First-principles data

- Cs$_3$Np$_2$ZrSe$_6$ [C2/m, monoclinic]: r²SCAN+rVV10 atomic volume 32.0 A^3/atom
- KGaF4 [Cmcm]: r2SCAN atomic volume 14.7 A^3/atom; vs expt.: KGaF4 (Pnma): volume 14.56 Å³/atom (diffraction)
- PrNi$_{12}$B$_6$ [Cmc2$_1$, orthorhombic]: r2SCAN atomic volume 10.1 A^3/atom
- TiNiPdAu [I-4m2, tetragonal]: r2SCAN atomic volume 14.4 A^3/atom
- MgRh$_2$Zn$_2$ [C2/m, monoclinic]: r2SCAN atomic volume 14.3 A^3/atom
- Eu$_3$Rh [Pnma, orthorhombic]: r2SCAN atomic volume 30.8 A^3/atom
- C6H9ClN2O6S [P21]: r²SCAN+rVV10 atomic volume 9.6 A^3/atom; vs expt.: volume 10.12 Å³/atom (293 K, diffraction)
- BaMn2Ge2 [I4/mmm]: r2SCAN atomic volume 21.9 A^3/atom
- BaSrAuZn [Amm2, orthorhombic]: r2SCAN atomic volume 32.6 A^3/atom
- Cr$_2$F$_7$ [Imma, orthorhombic]: r²SCAN+U atomic volume 13.4 A^3/atom
- ScTi$_4$S$_8$ [R-3m, rhombohedral]: r2SCAN atomic volume 19.0 A^3/atom
- Cs3RhBr6 [C2/m]: r²SCAN+rVV10 atomic volume 37.6 A^3/atom
- RaAl$_2$As$_2$O$_7$ [R32, rhombohedral]: r2SCAN atomic volume 16.9 A^3/atom
- Ag2SiAs2 [I-42d]: r2SCAN atomic volume 20.6 A^3/atom
- RaCaI$_4$ [P2/c, monoclinic]: r²SCAN+rVV10 atomic volume 45.0 A^3/atom
- BaRhTaO$_6$ [P312, trigonal]: r2SCAN atomic volume 15.4 A^3/atom
- Pt4AuP [C2/c]: r2SCAN atomic volume 16.2 A^3/atom
- Rb$_2$CrSnBr$_6$ [I4/mmm, tetragonal]: r²SCAN+U+rVV10 atomic volume 33.2 A^3/atom
- HfPdZn [Cmcm]: r2SCAN atomic volume 16.9 A^3/atom
- ordered Ba$_{0.8}$Sr$_{0.2}$ [R-3m, rhombohedral]: r2SCAN atomic volume 65.5 A^3/atom
- Mg8Au3Bi2 [Cmmm]: r2SCAN atomic volume 23.0 A^3/atom
- MgHf$_4$InC$_2$ [P-6m2, hexagonal]: r2SCAN atomic volume 17.9 A^3/atom
- CsDy2Ag3Te5 [Cmcm]: r²SCAN+rVV10 atomic volume 30.8 A^3/atom; vs expt.: volume 30.92 Å³/atom (293 K, diffraction)
- Ba$_2$SbO$_2$SBr [P2$_1$/m, monoclinic]: r²SCAN+rVV10 atomic volume 25.7 A^3/atom
- Ce₂Rb₃S₆U [C2/m]: r²SCAN+rVV10 atomic volume 29.3 A^3/atom
- KAgYBr$_5$ [C2/c, monoclinic]: r²SCAN+rVV10 atomic volume 33.1 A^3/atom
- D03 TbMg$_3$: r2SCAN atomic volume 24.4 A^3/atom; vs expt.: volume 24.27 Å³/atom (diffraction)
- ZnSO$_4$ [Cmcm, orthorhombic]: r2SCAN atomic volume 11.1 A^3/atom; vs expt.: ZnSO4 (Pnma): volume 11.55 Å³/atom (diffraction)
- ordered YRh$_2$Ga$_{1.5}$Al$_{0.5}$ [P-4m2, tetragonal]: r2SCAN atomic volume 17.7 A^3/atom
- Y8Ni [P-62m]: r2SCAN atomic volume 30.0 A^3/atom
- Li$_2$CaGeSe$_4$ [I-42m, tetragonal]: r2SCAN atomic volume 23.1 A^3/atom
- Sc$_2$Cr$_3$Ge$_4$ [P2$_1$/c, monoclinic]: r2SCAN atomic volume 16.5 A^3/atom